Calculated properties

## (110)-oriented ordered MgTe0.25Se0.75 surface [P-43m, #215]
DD-RSH-CAM, as a correction to r²SCAN results
remark: from the mean of two faces 0.3 eV apart
E_vac − E_VBM (DD-RSH-CAM, lowest-energy surface): 7.14 eV
DD-RSH-CAM electron affinity: 3.33 eV

## SrRhO3 [I4/mcm, #140]
r2SCAN results
E_form: -1.83 eV per atom

## Cs2SnTe4 [Pnma, #62]
r²SCAN+rVV10 results
shear modulus μ: 10 GPa
Young's modulus (Y): 25 GPa

## ThCu4Al8 [I4/mmm], (100) surface
r2SCAN results
remark: on the ThAl4 side of (100), next to Al and Th
dissociation barrier of adsorbed H2 (r2SCAN): 0.68 eV
r2SCAN H2(g) dissociative chemisorption barrier: 0.503 eV
H2 dissociated-state energy with the fragments next to each other (r2SCAN meta-GGA): -0.07 eV
r2SCAN saddle-point energy for H2 dissociation: 0.50 eV

## NiVF6 [R-3, #148]
r²SCAN+rVV10 results
E_form: -2.85 eV per atom

## RbPO3 [Pnma], (001) surface
r2SCAN results
remark: the crystal distorts in a learned potential
electron affinity χ from a semilocal functional: 0.88 eV
ionization potential (semilocal DFT): 6.39 eV

## (130)-oriented Hf4BN2 surface [Cmcm, #63]
r2SCAN results
r²SCAN ΔE_ads(H): -1.52 eV
r²SCAN ΔE_ads(S): -3.61 eV
r²SCAN adsorption energy difference ΔE_H* − ΔE_S*: 2.08 eV

## LiAg23(PO4)8 [I-4, #82]
r²SCANh results
E_form: -1.30 eV per atom

## (310)-oriented Zr2CuGa3 surface [Cm, #8]
r2SCAN results
surface energy: 1.69 J m⁻²

## (101)-oriented GdRu2B2 surface [Fddd, #70]
r2SCAN results
surface energy: 2.03 J m⁻²

## ScRhSb [Pnma]
PBEsol results
E_form: -0.94 eV per atom

## (001)-oriented Pt4Cu3Si surface [I4/mmm, #139]
r2SCAN results
surface energy: 1.74 J m⁻²

## Hf2BN [Cmcm], ion: N, by: vacancy, directions: 1
a learned potential (on structures that it relaxed and DFT didn't) results
MLIP migration energy for vacancy-mediated N diffusion along the most favorable pathway: 2.28 eV

## Li2PdAl [F-43m], (331) surface
r2SCAN results
surface energy: 0.97 J m⁻²

## PbPd2O4 [I41/a, #88]
r2SCAN results
E_form: -0.80 eV per atom

## Zr3O2 [R-3c, #167]
PBEsol results
magnetic moment: 0.00 μB/atom

## Ti2Cr2C3 [R-3m, #166]
r2SCAN results
bulk elastic modulus: 162 GPa

## CuGaSeS [Cc, #9]
HSE06 results
calculated E_g (direct): 1.74 eV
calculated band gap including spin-orbit coupling: 1.72 eV
measured: CuGaSeS (I-42d): optical gap 1.92 eV (absorption), band gap 2.08 eV (experimental value quoted from Samanta)

## (0001)-oriented hexagonal perovskite Ba5Ta4O15 surface
r2SCAN results
surface energy: 0.69 J m⁻²

## SrPd [Cmcm, #63]
PBEsol results
crystal density: 6.17 g/cm3
energy above the convex hull of competing phases: 2 meV/atom
total DOS at the Fermi energy: 0.26 per eV per atom

## Al2SiTe [P-4m2, #115]
r²SCAN+rVV10 results
mean atomic volume: 26.2 A^3/atom

## (20-1)-oriented ZrCu3Si2 surface [C2/m, #12]
r2SCAN results
r²SCAN ΔE_ads(F): -1.18 eV

## (20-21)-oriented Ca3Au5 surface [P-62m, #189]
r2SCAN results
surface energy: 0.78 J m⁻²

## monoclinic Gd2MoO6, neutral Mo monovacancy, Mo-rich
r2SCAN results
ΔE_f: 12.03 eV

## (210)-oriented NiIrSi surface [Pnma, #62]
RPBE results
H adsorption energy (RPBE): -0.492 eV

## (001)-oriented NiGaAlO4 surface [Imma, #74]
r2SCAN results
remark: on (001), next to Ni and O
dissociation barrier of adsorbed H2 (r2SCAN): 0.22 eV
r2SCAN saddle-point energy for H2 dissociation: -0.14 eV

## Li4MgSi [P6/mmm]
r2SCAN results
E_form: -0.20 eV per atom

## tetrafluorobenzoquinone [P21/c, #14]
r²SCAN+rVV10 results
crystal density: 2.18 g/cm3
energy above the convex hull of competing phases: 407 meV/atom
cohesive energy: 5.39 eV per atom

## (105)-oriented ThIr2Si2 surface [I4/mmm, #139]
r2SCAN results
work function Φ: 3.71 eV

## MgVO2 [I41/amd, #141], neutral vanadium monovacancy, V-rich
r²SCAN+U results
ΔE_f: 0.75 eV

## KLi6TaO6 [R-3m]
r²SCAN+rVV10 results
E_form: -2.42 eV per atom

## chalcopyrite AIS [I-42d, #122], Cu at the Ag position
the study of a defect (r²SCAN, against HSE06's band edges, with one trapped carrier's self-interaction removed) results
defect formation enthalpy at mid-gap E_F under the growth conditions most favourable to the defect: 0.12 eV